First-principles data

Formula & Space group & Case & Method & Remark & Result & experimental value \\
\hline
Bi2OS2 & P4/nmm & - & PET-OMat-S+D3(BJ) (machine-learned potential) & - & cell volume per atom 21.6 Å^3/atom & - \\
Ru2TiLaO6 & R3 & - & DFT-PBE & - & magnetization M 0.10 μB per atom & - \\
GaInScBN4 & P2/m & - & PET-OMat-S (machine-learned potential) & - & E_f -0.51 eV per atom & - \\
AgCuIn & I4mm & -0.5% uniaxial strain along [001] & DFT (r2SCAN) & - & lattice constant a 3.284 Å; lattice parameter c 9.365 Å; density 9.410 g/cm³; mean nearest-neighbour (NN) spacing 2.732 Å; shortest In nearest-neighbour distance 2.774 Å; maximum distance from In to its first-shell neighbors 3.284 Å & - \\
LiRhAl2 & Fm-3m & +1% biaxial strain in the (001) plane & PET-OMat-S (machine-learned potential) & - & cell volume per atom 13.8 Å^3/atom & unstrained LiRhAl2 (Fm-3m): volume 13.35 Å³/atom (diffraction) \\
Zn4HgTe5 & Imm2 & - & DFT (LDA) & - & calculated E_g^dir 0.818 eV & - \\
cubic spinel Zn2GeO4 & - & - & DFT (LDA) & doubtful: it includes the strain energy of another functional's geometry & E_f -1.82 eV per atom & - \\
ordered W0.5Mo0.5O3 & Fm-3m & under biaxial strain of +2% in the (001) plane & DFT-PBEsol & - & strain-induced change in total energy 16.74 meV atom⁻¹; avg. in-plane stress (+ = tension) 10.73 GPa & - \\
SiSe2 & - & isolated sheet & HSEsol & - & calculated energy gap 1.10 eV & - \\
ordered W0.875Mo0.125 & C2/m & under biaxial strain of +1.2% in the (001) plane & PET-OMAD-S (machine-learned potential) & - & strain-induced change in total energy 6.182 meV atom⁻¹; avg. in-plane stress (+ = tension) 5.251 GPa & - \\
Bi2RuFeO6 & R3 & - & vdW-DF-cx & doubtful: it includes the strain energy of another functional's geometry & E_f -1.23 eV per atom & - \\
Hg3SeTe2 & C222 & - & WC & - & cell volume per atom 33.6 Å^3/atom & - \\
ordered Mg0.5Zn0.5O & P3m1 & under biaxial strain of +1% in the (0001) plane & HSE06@PBE & - & calculated E_g^dir 3.445 eV & Mg0.5Zn0.5O (alloy, P63mc): band gap 4.5 eV (film) \\
delafossite CuInO2 & R-3m & +1.5% biaxial strain in the (11-20) plane & PET-OMAD-S (machine-learned potential) & without LO-TO splitting & ω_max(Γ) 625 cm⁻¹ & unstrained CuInO2 (3-layer polytype, R-3m): highest zone-centre phonon 678 cm⁻¹ (powder, Raman) \\
T2-Al2MgC2 & - & under biaxial strain of -2.4% in the (11-20) plane, other dimensions fixed & DFT (LDA) & - & calculated E_g^dir 2.885 eV & - \\
SnAuAg2 & P3m1 & - & DFT (LDA) & doubtful & density of states N(E) averaged over approximately E_F ± 0.2 eV 0.284 states/eV per atom; ⟨v_F⟩ 11.89 10⁵ m/s & - \\
AlB3N4 & Pmm2 & under 3 GPa & GFN1-xTB (tight binding) & - & cell volume per atom 9.9 Å^3/atom & - \\
Bi2Se & I41/amd & - & PET-MAD-S 1.6 (machine-learned potential) & - & cell volume per atom 32.1 Å^3/atom & - \\
Sn & Cmmm & - & PET-MAD-S 1.6 (machine-learned potential) & doubtful & Hill shear modulus 25.08 GPa; modulus of elasticity (Hill average) 63.28 GPa; Voigt-Reuss-Hill Poisson ratio ν_VRH 0.262; longitudinal sound velocity v_l (polycrystalline) 3.359 km s⁻¹; v_t (polycrystal) 1.909 km s⁻¹; θ_D from elastic constants 206.5 K & Sn (I41/amd): longitudinal speed of sound 3.32 km/s (polycrystal, 295 K), transverse speed of sound 1.67 km/s (polycrystal, 295 K), Debye temperature 200 K (low-temperature value); Sn (beta (white tin), I41/amd): Poisson's ratio 0.33; Sn (body-centred tetragonal, I41/amd): shear modulus 19 GPa, Young's modulus 55 GPa \\
Cu10Hg2Sb4S13 & I-42m & -2% biaxial strain in the (001) plane & SevenNet-l3i5+D3(BJ) (machine-learned potential) & - & cell volume per atom 19.0 Å^3/atom & - \\
Na2Ba2H3F3 & P-4m2 & at 12 GPa & DFT-PBEsol & - & CBM effective mass 0.91 m_0 & - \\
Os2EuC2 & Fddd & - & PBE+U & - & largest single-site spin moment (m_max) 6.710 μB & - \\
RuNbO4 & Cmmm & +2.4% biaxial strain in the (100) plane & DFT-PBE & - & density of states N(E) averaged over approximately E_F ± 0.2 eV 0.621 states/eV per atom; largest single-site spin moment (m_max) 0.001 μB & - \\
Sr2ZrTiO6 & Pmm2 & on the lattice of Ba2ZrTiO6 & PBEsol+U & - & calculated E_g^dir 2.847 eV & - \\
SnCd3Ga2O8 & Cm & - & DFT (r2SCAN) & - & density 6.714 g/cm³; mean nearest-neighbour (NN) spacing 2.034 Å; lattice constant a 18.50 Å; unit-cell edge length b 3.130 Å; lattice parameter c 6.266 Å; conventional-cell β 99.51 deg & - \\
ordered Ge0.5Si0.5O2 & P2_1 & under biaxial strain of -2.4% in the (100) plane & PBE+D3 & - & cell volume per atom 13.5 Å^3/atom & - \\
Cr2InCuSe6 & R3 & - & LAK & - & density of states N(E) averaged over approximately E_F ± 0.2 eV 0.374 states/eV per atom; spin polarisation of the electronic states near the Fermi level 59.95 %; largest single-site spin moment (m_max) 2.947 μB & - \\
W4MoN5 & P-6m2 & -1% biaxial strain in the (0001) plane & DFT-PBE & - & cell volume per atom 10.1 Å^3/atom & - \\
CuGeO2 & Cmc2_1 & - & DFT-PBE & - & density 5.677 g/cm³; mean nearest-neighbour (NN) spacing 1.939 Å; lattice constant a 3.959 Å; unit-cell edge length b 5.377 Å; lattice parameter c 9.242 Å; Cu-site bond length averaged over the 5 nearest neighbours 2.218 Å & - \\
Zn3CaO4 & Pm & - & rigid-ion Morse (force field) & without LO-TO splitting & ω_max(Γ) 693 cm⁻¹ & - \\
W3TaO8 & Pmmm & under biaxial strain of -2.25% in the (100) plane & DFT-PBE & - & cell volume per atom 11.2 Å^3/atom & - \\
BiPb2AsO6 & P4/mmm & - & DFT-PBEsol & doubtful & As-site bond length averaged over the 2 nearest neighbours 1.918 Å & - \\